DFT results

At the LDA level, MoSSe (P63mc) (+0.8% uniaxial strain along [1-100]) shows a hole mass (harmonic mean over directions) of 0.784 m_e, an energy relative to the unstrained cell of 0.638 meV/atom and a uniaxial stress, positive in tension of 1.611 GPa.
As measured, MgTe (P63mc) has a volume of 32.42 Å³/atom (diffraction). According to PET-OMat-S (machine-learned potential), wurtzite magnesium telluride (No. 186) has a volume of 34.5 Å³/atom.
As measured, InSe (P63/mmc) has a density of 5.55 g/cm³ (hexagonal) and a = 4, c = 16.62 Å (β, exfoliated flakes, X-ray diffraction). According to PBE+D3(BJ), beta-indium monoselenide (No. 194) has a density of 5.448 g/cm³, a mean distance to the nearest neighbour of 2.661 Å, a lattice constant a of 4.033 Å, a lattice constant c of 16.77 Å and a shortest distance from In to another atom of 2.661 Å.
According to GGA-PBEsol, Ti2SnHfBa4O12 (No. 38) has an energy of formation of -3.07 eV/atom.
According to GGA-PBEsol, In4Al2N3As3 (Pmm2) has a lattice constant a of 3.625 Å, a lattice constant b of 3.915 Å, a lattice constant c of 16.16 Å, a density of 5.646 g/cm³, a mean distance to the nearest neighbour of 2.230 Å and a shortest distance from As to its first shell of neighbours of 2.420 Å.
According to MACE-MPA-0 (machine-learned potential), CrMo2N3 (No. 148) has a bulk modulus of 404 GPa.
According to PBE+D3(BJ), germanium difluoride (No. 62) (biaxially strained by -1.5% in the (001) plane) has an energy relative to the unstrained cell of 1.316 meV/atom and a mean in-plane stress, positive in tension of -0.656 GPa.
At the r2SCAN+rVV10 level, BaSrPb2O6 (P4mm) shows a volume of 15.4 Å³/atom.
According to r2SCAN+rVV10, Cd2SeTe (R3m) (-1% biaxial strain in the (0001) plane) (remark: without LO-TO splitting) has a top optical phonon of 179 cm-1.
At the rev-vdW-DF2 level, WTa (No. 65) (biaxially strained by +1.2% in the (001) plane) shows a density of states within about 0.2 eV of the Fermi level of 0.728 states/eV per atom, a mean Fermi velocity of 6.543 10⁵ m/s, an energy relative to the unstrained cell of 4.787 meV/atom and a mean in-plane stress, positive in tension of 3.790 GPa.
According to r²SCAN, pyrite-type magnesium fluoride (P = 10 GPa) (remark: doubtful) has a hole mass (harmonic mean over directions) of 2.834 m_e.
At the AM05 level, wurtzite aluminum nitride (No. 186) shows a lowest optical phonon at the zone centre (negative if imaginary) of 234.8 cm⁻¹.
According to GGA-PBEsol, SnSiO3 (No. 8) (remark: doubtful: the result may have an error that comes from the set-up or the analysis) has a mean distance from the Sn site to its first shell of neighbours of 2.398 Å.
According to GGA-PBE, an ultrathin sheet of H2ZnO2 has an ionization energy of 3.79 eV.
According to PBE+D3(BJ), ScSbSe2Te (No. 160) has a shear modulus (Hill average) of 26.30 GPa, a Young's modulus (Hill average) of 64.87 GPa, an elastic constant C11 of 85.73 GPa, an elastic constant C12 of 24.07 GPa and an elastic constant C13 of 22.58 GPa.
According to PET-MAD-S 1.6 (machine-learned potential), Sn5Ge11 (No. 156) (P = 2 GPa) has a volume of 25.9 Å³/atom.
At the SevenNet-l3i5+D3(BJ) (machine-learned potential) level, AlIn2AsSb2 (No. 156) shows a lowest optical phonon at the zone centre (negative if imaginary) of 27.35 cm⁻¹.
At the GGA-PBE level, Bi3La2Ba3 (No. 115) shows a lattice constant a of 4.872 Å, a lattice constant c of 14.06 Å, a density of 6.552 g/cm³ and a mean distance to the nearest neighbour of 3.512 Å.
At the r2SCAN+rVV10 level, HgCd2MgTe4 (No. 8) shows a calculated band gap of 1.16 eV.
At the revTPSS level, TiMo (R-3m) (at 1.5 GPa) shows a density of states within about 0.2 eV of the Fermi level of 1.223 states/eV per atom and a mean Fermi velocity of 4.164 10⁵ m/s.
According to vdW-DF-cx, zinc germanium nitride (No. 14) has an energy relative to the Pna21 structure of 93.62 meV/atom.
As measured, GaCo (Pm-3m) has a = 2.87 Å (CsCl (B2) type). According to GGA-PBE, B2 GaCo has a lattice constant a of 2.881 Å, a density of 8.930 g/cm³, a mean distance to the nearest neighbour of 2.495 Å, a shortest distance from Co to its first shell of neighbours of 2.495 Å and a longest distance from Co to its first shell of neighbours of 2.495 Å.
According to GGA-PBEsol, Pt3Cd3Sn2 (Pm) has an energy of formation of -0.29 eV/atom.
At the LDA level, MoW (No. 65) (biaxially strained by +1.6% in the (100) plane) shows a volume of 15.5 Å³/atom.